First-principles data

Stillinger-Weber (force field) run on Zn6Te5Se [P31m] (remark: without LO-TO splitting) finished: highest phonon wavenumber at q = 0 (without LO–TO splitting) = 305 1/cm
DFT-PBE run on SiGe [P3m1], pressure: 3 GPa (remark: without LO-TO splitting) finished: highest phonon wavenumber at q = 0 (without LO–TO splitting) = 492 1/cm; vs lab value: Si0.5Ge0.5 (diamond-type random alloy, Fd-3m): highest zone-centre phonon = 490 cm⁻¹ (film, 300 K, Raman scattering)
MACE-MPA-0 (machine-learned potential) run on CuZn2O3 [Cm] (remark: without LO-TO splitting) finished: highest phonon wavenumber at q = 0 (without LO–TO splitting) = 500 1/cm
DFT (LDA) run on Mg2CuO2Cl2 [I4/mmm] (remark: doubtful: it relaxed to a cell whose proportions differ from the given one's by over 8%; without LO-TO splitting) finished: highest phonon wavenumber at q = 0 (without LO–TO splitting) = 762 1/cm
SevenNet-l3i5 (machine-learned potential) run on B20 NiSi [P213] (remark: without LO-TO splitting) finished: highest phonon wavenumber at q = 0 (without LO–TO splitting) = 329 1/cm; vs lab value: NiSi (Pnma): highest zone-centre phonon = 398 cm⁻¹ (film, Raman scattering at room temperature)
DFT-PBEsol run on BAlN2 [P3m1] (remark: without LO-TO splitting) finished: highest phonon wavenumber at q = 0 (without LO–TO splitting) = 1020 1/cm
PET-MAD-S 1.6 (machine-learned potential) run on CaZn2Sb2 [P-3m1] (remark: without LO-TO splitting) finished: highest phonon wavenumber at q = 0 (without LO–TO splitting) = 182 1/cm
DFT-PBEsol run on ZrTe2I2, two-dimensional (2D) nanosheet (remark: without LO-TO splitting) finished: highest phonon wavenumber at q = 0 (without LO–TO splitting) = 233 1/cm
DFT (r2SCAN) run on BaAg2O2 [I41/amd], using the SrAg2O2 cell parameters (remark: without LO-TO splitting) finished: highest phonon wavenumber at q = 0 (without LO–TO splitting) = 586 1/cm
DFT (LDA) run on ScInN2 [R-3m] (remark: without LO-TO splitting) finished: highest phonon wavenumber at q = 0 (without LO–TO splitting) = 596 1/cm
MACE-MPA-0 (machine-learned potential) run on MgZn4CdS6 [C2] (remark: without LO-TO splitting) finished: highest phonon wavenumber at q = 0 (without LO–TO splitting) = 331 1/cm
DFT (r2SCAN) run on NaLiTe [P4/nmm] (remark: without LO-TO splitting) finished: highest phonon wavenumber at q = 0 (without LO–TO splitting) = 360 1/cm